| formula | symmetry | system | method | remark | result | experimental value |
|---|---|---|---|---|---|---|
| ThY8N6 | R-3 | - | r²SCAN | - | magnetization M 0.00 Bohr magnetons per atom | - |
| Sc6S5 | C2/m | - | r²SCAN with the coupling to phonons | - | γ (r2SCAN, with SOC correction if any) 16.65 mJ/(mol K²) | - |
| MgTiF6 | R-3 | - | the Bethe-Salpeter equation for an X-ray absorption spectrum (on r²SCAN's bands) | - | σ_abs at the first F K-edge XAS peak (BSE) 0.98 Mb | - |
| Ta4Ba5O15 | P-3m1 | - | r²SCAN | - | crystallographic density D_x 7.94 g/cm^3; energy relative to competing phases -41 meV atom⁻¹; cohesive energy E_c 6.84 eV atom⁻¹ | - |
| Rh2TiGe | I4/mmm | - | r²SCAN | - | elastic shear modulus 79 GPa; modulus of elasticity in tension 211 GPa | - |
| Ta2Fe2LaSr3O12 | P1 | - | r²SCAN | - | E_form -3.00 eV atom⁻¹ | - |
| AlMg | P4/mmm | (201) face | r²SCAN | - | work function Φ 3.83 eV | - |
| Cu7LaO12 | Im-3 | temperature: 300 | Boltzmann equation in PET-OMat, on a structure that the potential relaxed and DFT didn't | without scattering by spins | MLIP-BTE ⟨κ_lat⟩ at room temperature 9.41 W/(m K); MLIP-BTE lattice thermal conductivity κ_L in the best-conducting direction at room temperature 9.41 W/(m K); smallest principal value of the MLIP-based BTE lattice thermal conductivity tensor at room temperature 9.41 W/(m K); lattice thermal conductivity anisotropy ratio κ_max/κ_min at room temperature (BTE, machine-learned potential) 1.00; average isotopically pure lattice thermal conductivity at room temperature (BTE, machine-learning potential) 9.45 W/(m K); a-axis lattice thermal conductivity at room temperature (BTE, machine-learned potential) 9.41 W/(m K) | - |
| Zn3MgO4 | Pmn21 | (230) face | r²SCAN | - | surface energy γ 1.23 J/m^2 | - |
| Hf4CO | P21/c | - | r²SCAN, from the optical spectrum | - | Drude plasma frequency 2.93 eV | - |
| Ag2HgSiSe2S2 | C2 | - | DD-r²SCANH with spin-orbit coupling | - | lowest direct band-to-band transition energy minus band gap in DD-r2SCANH 0.13 eV | - |
| ZrMgN2 | I41/amd | - | an independent-particle absorption spectrum (r²SCAN, shifted to HSE06's gap) | - | photovoltaic efficiency limit for an absorber thickness of 50 nm 2.3 %; theoretical energy of the absorption threshold above the fundamental gap 1.03 eV | - |
| Zr3SiO | Cmcm | - | Meep, on r²SCAN | - | wire-grid extinction ratio (ER) at λ = 365 nm 27.7 dB; wire-grid transmittance T at λ = 365 nm 65 % | - |
| Ga3ScN4 | Cm | - | HSE06, on the structure from r²SCAN, of the electrons alone, at long wavelengths | - | Δn (HSE06) 0.030; refractive index from the HSE06 hybrid functional 2.326 | - |
| SnZr2Ge3 | Pmma | - | the bands' velocities (r²SCAN, with PBEsol's spin-orbit correction) | - | Drude plasma energy at the r2SCAN level, with any correction for the spin-orbit interaction 2.88 eV | - |
| GaMn5 | Cmmm | (041) face | r²SCAN | - | work function Φ 3.82 eV | - |
| ScY3S6 | P21/m | - | AMSET (on r²SCAN's bands) | - | μ_e in the photodiode 24.0 cm2/V·s; hole mobility in the photodiode 28.3 cm2/V·s | - |
| IrFe8 | I4/mmm | (110) face | r²SCAN | - | surface energy γ 2.50 J/m^2 | - |
| CaNiRuB2 | I-4m2 | - | r²SCAN | - | hyperbolic window width ΔE 0.00 eV; C* value in CIELAB colour space 8; L* 72; a* value -1; CIELAB b* 8; minimum plasma energy over polarizations 0.71 eV | - |
| Ni5Fe4 | I4/mmm | - | r²SCAN | - | hyperbolic window width ΔE 0.00 eV; C* value in CIELAB colour space 2; L* 83; a* value -1; CIELAB b* -2; minimum plasma energy over polarizations 6.29 eV | - |
| Ga2Mn6C | P4/mmm | - | r²SCAN, at 300 K with vibrations | - | mean atomic volume at room temperature (r²SCAN, lattice vibrations included) 13.44 Å³/atom | - |
| WY6O12 | R-3 | - | r²SCAN+rVV10 | - | magnetization M 0.00 Bohr magnetons per atom | - |
| Ag2HgSnTeSe3 | P1 | - | optB86b-vdW | - | cell volume per atom 29.6 Å³/atom | - |
| enargite-type Cu3PS4 | - | - | HSE06 | - | cell volume per atom 17.6 Å³/atom | volume 17.52 Å³/atom (diffraction) |